Task: estimate the PBEsol result for MoPd3 in P63/mmc.
Answer: min. optical phonon freq. at Γ (imag. as negative) 98.95 cm^-1

Q: What does OFR2 give for C49 TiSi2 (ε_biax = -1% in the (100) plane)?
A: The volume is 14 A^3/atom.
Experimentally, unstrained TiSi2 (Fddd) has a volume of 14.14 Å³/atom (diffraction).